Formula & Space group & System & Functional & Remark & Volume [Å³/atom] & lab value \\
\hline
rhombohedral Bi & R-3m & +1.5% uniaxial strain along [11-20] & DFT-PBEsol & - & 34.6 & unstrained Bi (R-3m): volume = 34.99 Å³/atom (4 K, diffraction) \\
triclinic Sn$_2$Te$_3$ & P1 & -0.5% biaxial strain in the (001) plane & DFT-PBEsol & - & 30.6 & - \\
rhombohedral Ga$_7$N$_2$P$_3$As$_2$ & R3m & - & GFN1-xTB (tight binding) & - & 20.2 & - \\
tetragonal Zn$_2$CuMgSe$_4$ & I-42m & -2% uniaxial strain along [100] & PET-OMat-S (machine-learned potential) & - & 23.6 & - \\
In2Ga2P3Sb & Cm & -3% biaxial strain in the (010) plane & MACE-MPA-0 (machine-learned potential) & - & 25.1 & - \\
15R-ZnS & R3m & - & DFT-PBEsol & - & 19.2 & volume = 19.85 Å³/atom (15-layer polytype, diffraction) \\
rhombohedral AgCo$_3$Ca$_2$ & R-3m & - & HSEsol & doubtful & 18.0 & - \\
monoclinic MnLiKO$_2$ & C2/m & spins ferromagnetic & DFT-r2SCAN & - & 13.5 & - \\
monoclinic Ni$_8$Fe$_2$Mn & C2/m & +1.2% uniaxial strain along [100] & DFT-PBEsol & - & 10.8 & - \\
monoclinic Mn$_3$CoFe$_2$ & P2/m & -0.5% biaxial strain in the (010) plane & DFT-PBEsol & - & 10.1 & - \\
monoclinic SbGaS$_2$Se & Cm & - & DFT-PBEsol & - & 27.7 & - \\
monoclinic AlAsSe & P2$_1$/m & - & DFT (LDA) & - & 25.2 & - \\
C40 NbSi$_2$ & P6$_2$22 & - & PET-OMat-S (machine-learned potential) & - & 14.8 & volume = 14.60 Å³/atom (diffraction) \\
rhombohedral SnSr$_2$I$_6$ & R-3m & - & rev-vdW-DF2 & - & 43.8 & - \\
In7Pb5 & Pmm2 & - & PET-MAD-S 1.6 (machine-learned potential) & - & 28.4 & - \\
tetragonal AgTi$_2$ & I4/mmm & - & MACE-MPA-0 (machine-learned potential) & - & 17.2 & - \\
rhombohedral ZnHgSSe & R3m & - & DFT-PBEsol & - & 23.8 & - \\
antiperovskite Ca3SnO & Pm-3m & at 1 GPa & DFT (LDA) & - & 20.5 & Ca3SnO (Pm-3m) at ambient pressure: volume = 22.59 Å³/atom (diffraction) \\
trigonal Al$_6$Se$_5$S & P3m1 & at 1.5 GPa & PET-OMat-S+D3(BJ) (machine-learned potential) & - & 22.9 & - \\
trigonal TiSi$_2$C$_3$ & P3m1 & - & rev-vdW-DF2 & - & 10.6 & - \\
trigonal InCo$_3$Mn$_2$ & P-3m1 & - & SOGGA & - & 12.1 & - \\
triclinic C$_4$H$_5$N$_3$O$_2$ & P1 & at 6 GPa & PET-MAD-S 1.6+D3(BJ) (machine-learned potential) & - & 7.6 & C4H5N3O2 (P1) at ambient pressure: volume = 9.69 Å³/atom (105 K, diffraction) \\
InGa2Al2P5 & I-4m2 & - & SevenNet-l3i5 (machine-learned potential) & - & 21.8 & - \\
CoPdNi2Si4 & Pm & +1.5% biaxial strain in the (001) plane & DFT-PBEsol & - & 12.6 & - \\